First-principles data

PdTlCl$_3$ (space group Cmcm, no. 63), transition: Néel | r²SCAN linear response, mean field | mean-field Néel temperature by linear response 472 K
BeB$_3$ (space group P-43m, no. 215), treated as non-magnetic | GGA-PBE | shear modulus 95 GPa | Young's modulus 248 GPa
TiAgO$_3$ (space group Im-3, no. 204) | r²SCAN | volume 10.8 Å³ per atom
CuPbO$_2$ (space group Imma, no. 74) | HSE | volume 14.3 Å³ per atom
Li2ZnGe (space group F-43m) | r²SCAN | volume 14.2 Å³ per atom [experimental value: volume 14.28 Å³/atom (diffraction)]
LaYNiMnO6 (space group R3) | r²SCAN | volume 11.2 Å³ per atom
CuNa$_2$N (space group Pbcm, no. 57) | HSE | theoretical band gap 1.65 eV
BiMnO$_5$As (space group P-1, no. 2) | PBEsol+DMFT at 600 K, paramagnetic | largest instantaneous local moment along one axis by DMFT 4.87 μB | paramagnet's largest lasting local moment along one axis by DMFT 4.9 μB
Si2O3Br2 (space group I41) | HSE | theoretical band gap 5.67 eV
PtNi$_2$Mg$_4$O$_8$ (space group I4/mmm, no. 139) | r²SCAN+U | largest atomic moment 1.66 μB | magnetisation 0.00 T | lead of parallel spins over the best other order -114.6 meV per magnetic atom
NiTi$_3$ (space group Pm-3n, no. 223) | r²SCAN | volume 14.9 Å³ per atom
Mn$_4$Na$_3$N$_4$ (space group P4/mmm, no. 123) | r²SCAN | density 3.72 g/cm³ | cohesive energy 3.55 eV/atom | states at Fermi level 0.276 per eV per atom
LiCrTe2 (space group Fd-3m) | r²SCAN | net moment 0.75 μB per atom
Zn$_2$Li$_{10}$O$_7$ (space group I-4m2, no. 119) | r²SCAN | theoretical band gap 2.93 eV
TiCsCl$_4$ (space group Amm2, no. 38) | r²SCAN+U+rVV10 | volume 31.0 Å³ per atom
RuMnLiBr$_6$ (space group P312, no. 149) | r²SCAN+U | theoretical least direct gap 0.49 eV